{"formula": "PtPb2", "sg": "P31m", "xc": "SevenNet-l3i5 (machine-learned potential)", "cell volume per atom [A^3/atom]": 27.2}
{"formula": "TaW", "sg": "Cmmm", "case": "biaxial ε∥ = -3.6%, (100) plane", "xc": "EAM (force field)", "lowest ω_opt(Γ) (< 0 if imaginary) [cm-1]": 103.7}
{"formula": "Hf2Nb2CrN5", "sg": "I4/mmm", "case": "biaxial ε∥ = +2.4%, (001) plane", "xc": "LDA", "density of states within about 0.2 eV of the Fermi energy [states/eV per atom]": 0.437, "spin polarization near EF [%]": -0.21, "maximum local spin moment [Bohr magnetons]": 2.114}
{"formula": "Mn2AuZn", "sg": "P4/mmm", "case": "-0.75% axial strain in the [001] direction", "xc": "CHGNet 0.3.0 (machine-learned potential)", "cell volume per atom [A^3/atom]": 15.7}
{"formula": "IrCo3", "sg": "P-6m2", "case": "biaxial ε∥ = +2%, (0001) plane", "xc": "WC", "density of states within about 0.2 eV of the Fermi energy [states/eV per atom]": 1.322, "average Fermi velocity [10⁵ m/s]": 2.529, "spin polarization near EF [%]": 0.85, "maximum local spin moment [Bohr magnetons]": 1.712}
{"formula": "In2S2Te", "sg": "I41md", "xc": "LDA", "calculated lowest direct bandgap [eV]": 1.410}
{"formula": "α-gallia", "case": "biaxial ε∥ = -1.5%, (11-20) plane", "xc": "PET-OMat-S (machine-learned potential)", "cell volume per atom [A^3/atom]": 9.9, "measured": "unstrained Ga2O3 (C2/m): volume = 10.44 Å³/atom (273 K, diffraction)"}
{"formula": "LaV6Sn5", "sg": "R-3m", "xc": "PBE", "cell volume per atom [A^3/atom]": 19.0}
{"formula": "Zn5SeTe4", "sg": "R3m", "xc": "MACE-MPA-0 (machine-learned potential)", "E_form [eV atom⁻¹]": -0.53}
{"formula": "TaAl5", "sg": "P-3m1", "xc": "WC", "density of states within about 0.4 eV of the Fermi energy [states/eV per atom]": 0.465}
{"formula": "zinc-blende boron antimonide", "xc": "r2SCAN", "VRH Poisson's ratio": 0.163, "theoretical Vickers hardness (Hv, empirical model) [GPa]": 13.73, "polycrystalline longitudinal elastic wave velocity vl [km/s]": 6.106, "speed of sound (shear waves, polycrystal) [km/s]": 3.873, "Debye temperature from elastic constants [K]": 482.5}
{"formula": "LaBiLu2O6", "sg": "P-3m1", "xc": "r2SCAN", "cell volume per atom [A^3/atom]": 15.9}
{"formula": "AgCu2Sn", "sg": "F-43m", "xc": "PET-MAD-S 1.6 (machine-learned potential)", "C11 [GPa]": 96.16, "C12 [GPa]": 107.1, "C44 [GPa]": 26.01}
{"formula": "PbPdCo2O4", "sg": "P2/m", "xc": "PET-MAD-S 1.6 (machine-learned potential)", "remark": "without LO-TO splitting", "top zone-centre optical mode [cm-1]": 624}
{"formula": "FePt2Ni", "sg": "P4/mmm", "xc": "r2SCAN", "density of states within about 0.2 eV of the Fermi energy [states/eV per atom]": 0.573, "average Fermi velocity [10⁵ m/s]": 4.349, "spin polarization near EF [%]": -53.68, "maximum local spin moment [Bohr magnetons]": 3.446}
{"formula": "zirconium tetrabromide", "sg": "P2/c", "case": "keeping the ZrCl4 lattice", "xc": "LDA", "hole eff. mass (directional harmonic avg.) [m_0]": 0.645}
{"formula": "FeB-type hafnium monosilicide", "case": "biaxial ε∥ = +2.4%, (100) plane", "xc": "PBEsol", "remark": "doubtful", "strain energy per atom [meV/atom]": 16.57}
{"formula": "Ga2AlSb3", "sg": "Imm2", "xc": "PBE", "bulk modulus K [GPa]": 46}
{"formula": "W3Ag", "sg": "P2/m", "case": "biaxial ε∥ = -0.5%, (001) plane", "xc": "PBE", "distance from silver to the furthest atom in its first coordination sphere [Å]": 3.288, "strain perpendicular to the (001) plane [%]": 0.655}
{"formula": "MgScSe2I", "sg": "I-4m2", "xc": "PBEsol", "E_form [eV atom⁻¹]": -1.23}
{"formula": "NaCd", "sg": "Pmmn", "case": "+2.4% axial strain in the [100] direction", "xc": "PBEsol", "distance from sodium to the furthest atom in its first coordination sphere [Å]": 3.456, "average transverse strain [%]": -0.467}
{"formula": "lithium cuprate", "sg": "C2/c", "case": "-1% axial strain in the [100] direction", "xc": "PBEsol", "density of states within about 0.2 eV of the Fermi energy [states/eV per atom]": 0.685, "strain energy per atom [meV/atom]": 0.362, "axial stress under uniaxial loading (tensile positive) [GPa]": -1.160}
{"formula": "SrCaO2", "sg": "R-3m", "xc": "rigid-ion Morse (force field)", "cell volume per atom [A^3/atom]": 15.2}
{"formula": "PtPd2NiSi2", "sg": "P-4m2", "case": "biaxial ε∥ = +1.5%, (100) plane", "xc": "PBEsol", "unit-cell parameter c [Å]": 5.587, "density [g/cm³]": 9.862, "mean NN distance [Å]": 2.397, "shortest Pd–X distance (X in the first shell) [Å]": 2.379, "distance from palladium to the furthest atom in its first coordination sphere [Å]": 2.820, "strain perpendicular to the (100) plane [%]": -1.917}